Ba3Nb8O13 [Pmmm]
functional: r²SCAN+rVV10
mean atomic volume: 13 A^3/atom

CeCo4B4-type YRh4B4
functional: DFT-r2SCAN
mean atomic volume: 12 A^3/atom
observed: volume = 11.59 Å³/atom (diffraction)

Zr3Cu4Si2 [P-62m]
functional: DFT-r2SCAN
mean atomic volume: 15 A^3/atom
observed: volume = 15.55 Å³/atom (diffraction)

TbThAl4 [F-43m]
functional: DFT-r2SCAN
mean atomic volume: 21 A^3/atom

B2 HfRu
functional: DFT-r2SCAN
mean atomic volume: 17 A^3/atom
observed: volume = 16.90 Å³/atom (diffraction)

KSrRu4P4 [Cmmm]
functional: DFT-r2SCAN
mean atomic volume: 19 A^3/atom

La2RhCuPb [Pmc21]
functional: DFT-r2SCAN
mean atomic volume: 24 A^3/atom

CsKTl2Cl4 [I4mm]
functional: r²SCAN+rVV10
mean atomic volume: 29 A^3/atom

CsBaPt4 [F-43m]
functional: r²SCAN+rVV10
mean atomic volume: 21 A^3/atom

Sr2MnIrGe2 [P-4m2]
functional: DFT-r2SCAN
mean atomic volume: 25 A^3/atom

BN [P63/mmc]
functional: r²SCAN+D4
mean atomic volume: 10 A^3/atom
observed: volume = 9.04 Å³/atom (diffraction)

MgSiCl [P-3m1]
functional: r²SCAN+rVV10
mean atomic volume: 24 A^3/atom

full-Heusler Fe2TiSi
functional: r²SCAN+rVV10
mean atomic volume: 11 A^3/atom

Ni3Sn-type LaAl3 [P63/mmc]
functional: DFT-r2SCAN
mean atomic volume: 22 A^3/atom

BaGdSb [I4/mmm]
functional: DFT-PBE
mean atomic volume: 37 A^3/atom

ordered Cs2Cd0.5Zn0.5O2 [I222]
functional: DFT-r2SCAN
mean atomic volume: 23 A^3/atom

Pb2HgO2Cl2 [C2/m]
functional: r²SCAN+rVV10
mean atomic volume: 22 A^3/atom

LaSm3Bi8O18 [Cm]
functional: DFT-r2SCAN
mean atomic volume: 18 A^3/atom

AcPdN [P42/mmc]
functional: DFT-r2SCAN
mean atomic volume: 20 A^3/atom

K2H2TeO5 [P-1]
functional: DFT-r2SCAN
mean atomic volume: 14 A^3/atom

Ba2SiTe4 [P21/m]
functional: r²SCAN+rVV10
mean atomic volume: 37 A^3/atom

Cu(NH3)Cl [I213]
functional: r²SCAN+rVV10
mean atomic volume: 12 A^3/atom
observed: volume = 12.41 Å³/atom (146 K, diffraction)

sulvanite Cu3NbTe4 [P-43m]
functional: r²SCAN+D4
mean atomic volume: 26 A^3/atom

BaBe3O4 [P-62c]
functional: DFT-r2SCAN
mean atomic volume: 11 A^3/atom

CeS [Fm-3m]
functional: DFT-r2SCAN
mean atomic volume: 24 A^3/atom
observed: volume = 24.11 Å³/atom (diffraction)

ScAlO3 [R-3]
functional: r²SCAN+rVV10
mean atomic volume: 10 A^3/atom
observed: ScAlO3 (Pnma): volume = 9.30 Å³/atom (diffraction)

RbBaInTe3 [Cmcm]
functional: r²SCAN+rVV10
mean atomic volume: 42 A^3/atom

Tb2ThNi2 [C2/m]
functional: DFT-r2SCAN
mean atomic volume: 23 A^3/atom

LiAsTeO6 [P312]
functional: r²SCAN+rVV10
mean atomic volume: 11 A^3/atom

Lu9Sc3Ga20O48 [R32]
functional: DFT-r2SCAN
mean atomic volume: 11 A^3/atom

Pd4PtSbP [P4/mmm]
functional: DFT-r2SCAN
mean atomic volume: 16 A^3/atom

MgAl6SiC4O4 [F-43m]
functional: DFT-r2SCAN
mean atomic volume: 11 A^3/atom